Computed values

## monoclinic Sn2GeSiO8 (C2), (100) in-plane biaxial strain of +1.5%
SevenNet-0 (machine-learned potential) results
volume per atom: 18.1 Å³/atom

## orthorhombic Ca2In2O5 (Ima2), (001) in-plane biaxial strain of +0.5%
PBE results
a-axis length: 15.30 angstrom
lattice constant b: 5.962 angstrom
unit-cell edge length c: 5.804 angstrom
density: 4.889 g cm⁻³
nearest-neighbor distance averaged over all atoms: 2.149 angstrom
minimum distance from In to its nearest neighbors: 2.056 angstrom

## BaPbRu2O6 (Imm2)
SevenNet-0 (machine-learned potential) results
shear modulus (VRH average): 36.14 GPa
Hill-averaged Young's modulus: 99.40 GPa

## dhcp Al (P63/mmc), started as P63/mmc
PBEsol results
volume per atom: 16.2 Å³/atom
measured: Al (Fm-3m): volume = 16.60 Å³/atom (diffraction)

## WNbCN (P-6m2)
PBEsol results
volume per atom: 12.1 Å³/atom

## hexagonal Ba2Sr2Co3F14 (P-62m)
PBE+U results
a-axis length: 7.111 angstrom
unit-cell edge length c: 7.216 angstrom

## PbGe (P63/mmc), at 4.5 GPa
PBE results
volume per atom: 24.9 Å³/atom

## hexagonal titanium aluminide (P-6m2), (0001) in-plane biaxial strain of +2%
PBE results
a-axis length: 2.937 angstrom
unit-cell edge length c: 4.586 angstrom
density: 3.628 g cm⁻³
nearest-neighbor distance averaged over all atoms: 2.852 angstrom
minimum distance from Al to its nearest neighbors: 2.852 angstrom
distance from aluminum to the furthest atom in its first coordination sphere: 2.937 angstrom
measured: unstrained TiAl (P4/mmm): density = 3.9 g/cm³

## Mg3V2Ga (Fd-3m)
PBE results
net magnetic moment μ: 0.00 μ_B/atom

## tetragonal Sr2ZrTiO6 (I4/m)
rigid-ion Morse (force field) results
total energy with respect to the P4/mmm structure: -23.54 meV/atom

## monoclinic Ga5ScN6 (Cm)
GFN1-xTB (tight binding) results
shear modulus (VRH average): 40.29 GPa
Hill-averaged Young's modulus: 106.9 GPa
VRH Poisson's ratio: 0.326
longitudinal sound velocity vl (polycrystalline): 5.404 km/s
vt (polycrystal): 2.744 km/s
Debye temperature ΘD from the average sound velocity: 396.1 K

## phenacite-type germanium(IV) nitride
GLLB-SC results
theoretical minimum direct band gap: 3.078 eV

## InB5N6 (P-62m), at 4 GPa
GFN1-xTB (tight binding) results
theoretical bandgap energy: 1.20 eV

## rhombohedral tungsten diselenide (R3m), same cell size and shape as WS2
rVV10 results
elastic tensor component C33: 159.8 GPa
elastic tensor component C44: 43.56 GPa

## tetragonal Sn2Si3Ge5 (I-4m2), (001) in-plane biaxial strain of +2.4%
rSCAN results
remark: doubtful
E_strain: 10.70 meV/atom

## monoclinic GeSi9C2 (Cm), (010) in-plane biaxial strain of -1.5%
r2SCAN results
volume per atom: 16.2 Å³/atom